DFT results

Compound; Symmetry; System; Theory; Remark; Result; experiment
Sr2CoGe; R3m; -1% uniaxial strain along [0001]; r²SCAN; -; atomic volume 30.6 A^3/atom; -
NaLi3PtO4; Cm; Cm order with 58% unlike pairs; PBEsol; -; theoretical band gap Eg 0.00 eV; -
TiFe4Ir; F-43m; spins parallel; r²SCAN; -; net magnetization 1.68 μ_B/atom; -
YMn3Ga9; C2/m, No. 12; uniaxial strain ε = -1.5% along [001]; PBEsol+DMFT; -; "largest long-lived d-shell local moment in the paramagnetic state 1.585 μB; maximum short-time (τ = 0) d-shell moment 2.438 μB; quasi-particle mass in units of the bare band mass 2.732"; -
Re4S2Te3Se3; Pm, No. 6; -; r2SCAN+rVV10; -; mean distance d_avg of the 6 nearest atoms from the Re site 2.573 Å; -
Ca2PtPdPb4; Amm2, No. 38; -; MS1; -; D(E) averaged from about 0.2 eV below to about 0.2 eV above EF 0.383 states/eV per atom; -
Ca3CePd4; P4/mmm, No. 123; -; r²SCAN; -; "D(E) averaged from about 0.2 eV below to about 0.2 eV above EF 0.789 states/eV per atom; spin polarization P close to the Fermi level 53.01 %; largest atomic spin magnetic moment 0.872 μB"; -
Hf2PdP; Cmcm; -; r²SCAN; -; atomic volume 18.5 A^3/atom; -
HgCd3SeTe3; Cm, No. 8; -; HSE06; -; mean distance d_avg of the 4 nearest atoms from the Hg site 2.800 Å; -
C10H2CuF12O4; P-1; -; r2SCAN+D3(BJ); doubtful: two programs disagree under rVV10; atomic volume 11.6 A^3/atom; volume 12.02 Å³/atom (100 K, diffraction)
SrCaZr3O8; Cm, No. 8; -; MACE-MPA-0 (machine-learned potential); -; lowest zone-center optical phonon frequency (negative if imaginary) 90.54 cm^-1; -
Nb5MnAu4; P4/mmm, No. 123; -; PBEsol; -; lowest zone-center optical phonon frequency (negative if imaginary) 34.70 cm^-1; -
MgTiF6; Fm-3m, No. 225; -; MACE-MPA-0 (machine-learned potential); without LO-TO splitting; top zone-centre optical mode 652 cm^-1; -
V5Al2C3; R-3m, No. 166; -; r²SCAN; -; E_form -0.64 eV/atom; -
WMo3S4Te4; P-6m2, No. 187; +1.5% [11-20]/[1-100] shear strain; BEEF-vdW; -; "strain energy 0.316 meV atom⁻¹; τ_shear 0.572 GPa"; -
Mg3Y2Lu2Co2; C2/m; C2/m order with 42% unlike pairs; r2SCAN+rVV10; doubtful: it includes the strain energy of another functional's geometry; ΔE relative to the P2/m configuration -8.179 meV atom⁻¹; -
CaBeAsH; P3m1, No. 156; -; HSE06; -; theoretical band gap Eg 1.96 eV; -
trirutile Ta2VO6; -; +2% (001) biaxial strain; HSE06; not the ground state; "absorption edge at α = 10 μm⁻¹ 1.756 eV; optical reflectivity at a wavelength of 589 nm 25.19 %; real part of the complex refractive index at 589 nm 2.723; imaginary part of the refractive index at 589 nm 0.837; real part of the complex refractive index at 193 nm 2.381; imaginary part of the refractive index at 193 nm 1.190"; -
NiAlCl6; C2/m, No. 12; -; r2SCAN+rVV10; -; E_form -1.32 eV/atom; -
Sc4WMn5; P4/mmm; -; PET-OMat-S (machine-learned potential); without LO-TO splitting; top zone-centre optical mode 267 cm^-1; -
α-AgSbS2; C2/c, No. 15; -; r2SCAN+rVV10; -; theoretical band gap Eg 1.56 eV; band gap 1.7 eV (miargyrite)
TlBr2I; P63/mmc, No. 194; -; rSCAN; doubtful: it includes the strain energy of another functional's geometry; E_form -0.64 eV/atom; -
Sr3Au2Sn3Pb; P-1, No. 2; P1 ordered phase, 0% dissimilar pairs; r²SCAN; doubtful: the cell's symmetry or starting geometry may have kept it from a lower structure; atomic volume 29.3 A^3/atom; -
Rb2AgAuH6; I4/mmm; -; r²SCAN; -; E_form -0.17 eV/atom; -
TaTi3C4; Pm-3m, No. 221; constrained to the Hf3TaC4 lattice; PET-MAD-S 1.6 (machine-learned potential); -; "vL (polycrystal) 7.271 km s⁻¹; aggregate shear-wave velocity VS 4.590 km s⁻¹; Debye temperature from elastic constants 655.5 K"; -
Sc6MgZnO2; Fm-3m; -; rMS-RPBEl; -; D(E) averaged from about 0.2 eV below to about 0.2 eV above EF 0.481 states/eV per atom; -
TaCo2; Fd-3m; -; MACE-MPA-0 (machine-learned potential); without LO-TO splitting; top zone-centre optical mode 339 cm^-1; -
Cs2AgCuBr6; I4/mmm; +2% biaxial strain in the (001) plane; r²SCAN; doubtful: the gap is so narrow that the bands may be crossed or inverted; theoretical smallest valence-to-conduction band gap at the same k-point 0.216 eV; -
Mg2Zn5STe6; Cm; -; PBEsol; -; conduction-band effective mass 0.13 m_0; -
ordered In2Se0.5S0.5; R-3m, No. 166; under 4 GPa pressure; PBEsol; -; atomic volume 23.3 A^3/atom; -
Zr3O; R-3c, No. 167; -; HSE06; -; atomic volume 17.8 A^3/atom; volume 17.83 Å³/atom (diffraction)
CS2; Cmce, No. 64; -; rVV10; doubtful; mh* (harmonic average over directions) 1.030 m_0; -